First-principles data

According to r2SCAN+rVV10, a substitutional Sb impurity at the Mo site (Sb_Mo) in tetragonal HfMoO4 [I41/amd, No. 141] (1 of 4 replaced) has a net spin magnetisation per cell of 5 Bohr magnetons and a maximum local spin moment of 1.422 Bohr magnetons. According to DFT (PBEsol), a (100) surface slab of K2NaScF6 (around 12 Å in thickness) has a length of lattice vector a of 5.931 angstrom, a cell length b of 8.550 angstrom, a mean nearest-neighbour distance of 2.123 angstrom and a thickness d from the bottommost to the topmost atom of 11.11 angstrom. According to DFT (r2SCAN), Sr2CoWO6 [P21/c] has a maximum local spin moment of 2.657 Bohr magnetons. Experiment gives Sr2CoWO6 (P21/c) an ordered moment of 2.35 μB (powder, for Co, 4 K, neutron diffraction). According to DFT (PBEsol), trigonal TaWN [P3m1, No. 156] has a density of states within about 0.2 eV of the Fermi energy of 0.577 states/eV per atom, a mean magnitude of the group velocity on the Fermi surface of 6.297 10⁵ m/s, a G_VRH of 102.8 GPa, a Young's modulus (Voigt–Reuss–Hill average) of 278.3 GPa, a second-order elastic constant C11 of 443.6 GPa and a second-order elastic constant C12 of 191.7 GPa. According to DFT (LDA), the (001) surface of CoTi2S4 [C2/m] (10.2 Å film) has a density of states within about 0.2 eV of the Fermi energy of 0.573 states/eV per atom. At the SCAN+rVV10 level, a (010)-oriented surface of triclinic CsLiCdO2 [P-1, No. 2] (22.5 Å thin film) shows a CBM depth below vacuum of 2.11 eV. At the rMS-RPBEl level, P substituting for C (site 1 of 2) in C [R-3m] (1 in 64) shows a calculated ε(lowest unoccupied) − ε(highest occupied) of 0.000 eV. According to DFT (LDA), a substitutional Hg impurity at the Ga site (Hg_Ga) (site 1 of 3) in monoclinic GaTe (with 8.33% mercury) has a calculated maximum gap around the Fermi energy of 0.623 eV and a calculated ε(lowest unoccupied) − ε(highest occupied) of 0.000 eV. When undoped GaTe (layered, C2/m) is measured, the band gap is 1.66 eV (300 K).